DFT results

Q: What does DFT (r2SCAN) give for mercury(II) molybdate [C2/c] (ε_[100] = +2.4%, uniaxial) (remark: doubtful: two programs disagree under PBEsol)?
A: The lattice parameter a is 11.55 Å.
In the lab, HgMoO4 (C2/c) shows a = 11.282, b = 6.055, c = 5.154 Å (structure determination, on the paper's own axes).

Q: What does DFT (PBEsol) give for SnSi5 [I-4m2] (+1.2% uniaxial strain along [110])?
A: The volume is 22.3 A^3/atom.

Task: estimate the DFT (PBEsol) result for Au4BC [P4/mmm].
Answer: ΔE_f 1.10 eV/atom

Q: What does hybrid DFT (HSE06) give for Ga2AlN2As [P3m1] (under an applied pressure of 4 GPa)?
A: The volume is 13.9 A^3/atom.